Calculations on Hf3ZrC3As (Pmmm) with revPBE (remark: doubtful: it includes the strain energy of another functional's geometry) yield a formation energy of -0.76 eV per atom.
With EAM (force field), we obtain for B2 CoAl (Pm-3m) a shear modulus (Hill average) of 106.6 GPa, a Young's modulus (Hill average) of 260.8 GPa, an elastic constant C11 of 261.7 GPa, an elastic constant C12 of 104.6 GPa and an elastic constant C44 of 130.8 GPa. Measurements on it find a Young's modulus of 300 GPa.
With MACE-MPA-0 (machine-learned potential), we obtain for AlGa2N2As (No. 119) (remark: doubtful: it relaxed to a cell whose proportions differ from the given one's by over 8%) a formation energy of -0.54 eV per atom.
Calculations on zinc blende ZnS (No. 216) with WC yield a volume of 19.1 Å³ per atom. When it is measured, the volume is 19.09 Å³/atom (diffraction).
With PBEsol+SOC, we obtain for Heusler Ni2CuSn a theoretical band gap of 0.00 eV.
Calculations on Na3AuBr4 (No. 139) with DFT (PBE) yield a volume of 26.7 Å³ per atom.
With r2SCAN meta-GGA, we obtain for B82 Ni2In a density of 9.413 g/cm³, a mean distance to the nearest neighbour of 2.508 Å, a lattice constant a of 4.269 Å, a lattice constant c of 5.190 Å and a mean distance from the Ni site to its first shell of neighbours of 2.717 Å. As measured, it has a = 4.19, c = 5.15 Å (β, B8).
With DFT (PBEsol), we obtain for LaTaO4 (lanthanum tantalate) (No. 119) (in the unit cell of YTaO4) a mean distance to the nearest neighbour of 1.983 Å and a mean distance from the La site to its 4 nearest neighbours of 2.162 Å.
Calculations on C (carbon) (No. 227) (ε = -3% along [001], all other strain components zero) with GW (G0W0 from PBEsol) yield a theoretical band gap of 4.69 eV. Experimentally, unstrained C (diamond, Fd-3m) has a band gap of 5.4 eV (300 K).
Calculations on TiWGe (No. 189) with r2SCAN meta-GGA yield a volume of 15.7 Å³ per atom.
With DFT-LDA, we obtain for realgar (arsenic monosulfide) (under +3.6% shear between [010] and [001]) an electron effective mass of 0.79 electron masses.
Calculations on AlGaN2 (No. 166) with DFT (PBEsol) yield a volume of 9.0 Å³ per atom.
With DFT (PBE), we obtain for MgCdS2 (No. 156) (ε = +4.5% along [11-20], all other strain components zero) a theoretical band gap of 1.73 eV.
With DFT-LDA, we obtain for TaRuIrCo (Pmmm) a volume of 13.4 Å³ per atom.
Calculations on SnGe7 (No. 215) with GFN1-xTB (tight binding) yield a lowest optical phonon at the zone centre (negative if imaginary) of 51.61 cm⁻¹.
With optB88-vdW, we obtain for InGaSeTe (No. 156) (under +3.6% shear between [11-20] and [1-100]) a theoretical band gap of 0.25 eV.
With PBE+D3(BJ), we obtain for In2SeS (R3m) an electron effective mass of 0.10 electron masses.
Calculations on EuAg5 (No. 191) (-0.5% equibiaxial strain in (0001)) with DFT (PBE) yield a largest spin moment on one atom of 6.607 μB, an energy relative to the unstrained cell of 0.346 meV/atom and a mean in-plane stress, positive in tension of -0.502 GPa.
Calculations on GaInNAs (No. 160) (at 1 gigapascals) with optB88-vdW yield a density of states within about 0.2 eV of the Fermi level of 0.239 states/eV per atom.
With PW91, we obtain for TaNbC2 (No. 187) (-2.4% equibiaxial strain in (0001)) a volume of 11.2 Å³ per atom.
Calculations on GaN (gallium nitride) (No. 187) with DFT-LDA yield a lowest optical phonon at the zone centre (negative if imaginary) of -124.5 cm⁻¹.
With AM05, we obtain for Na4SSe (No. 123) (+2% equibiaxial strain in (001)) a hole mass (harmonic mean over directions) of 0.869 m_e.
Calculations on BiMnO3 (bismuth manganite) (No. 99) with DFT (PBE) yield a volume of 12.6 Å³ per atom.
With Stillinger-Weber (force field), we obtain for Cd6TeS3Se2 (No. 8) ((001) in-plane biaxial strain of +1%, no out-of-plane cell relaxation) an energy relative to the unstrained cell of 2.152 meV/atom and a mean in-plane stress, positive in tension of 1.247 GPa.
With DFT (PBEsol), we obtain for ZnLa2O4 (No. 139) (under +1.12% shear between [110] and [001]) an energy relative to the unstrained cell of 0.260 meV/atom and a shear stress of 0.570 GPa.
Calculations on BaNiWSnO6 (No. 216) with PBE+U yield a largest spin moment on one atom of 1.722 μB.
Calculations on Co2Pt3Si10 (No. 139) with DFT (PBEsol) yield a volume of 14.5 Å³ per atom.
With PBE+U, we obtain for AgCuV2O4 (No. 8) a formation energy of -1.81 eV per atom.
With GFN1-xTB (tight binding), we obtain for Ga3AlN4 (No. 215) ((001) in-plane biaxial strain of +1.6%, no out-of-plane cell relaxation) a lowest optical phonon at the zone centre (negative if imaginary) of 120.0 cm⁻¹.
With DFT (PBEsol), we obtain for OsFeSb3As (Pm) (+3% uniaxial strain along [010]) a lattice constant a of 5.684 Å, a lattice constant b of 3.213 Å, a lattice constant c of 6.422 Å, a density of 9.719 g/cm³, a mean distance to the nearest neighbour of 2.479 Å and a shortest distance from As to its first shell of neighbours of 2.377 Å.
Calculations on KYAu2Al2 (Cm) with PET-OMat-S (machine-learned potential) yield a volume of 23.0 Å³ per atom.
With DFT (PBEsol), we obtain for beta-tridymite SiO2 (P63/mmc) (+0.8% uniaxial strain along [0001]) a volume of 17.2 Å³ per atom. Measurements on unstrained SiO2 (P63/mmc) find a volume of 15.23 Å³/atom (diffraction).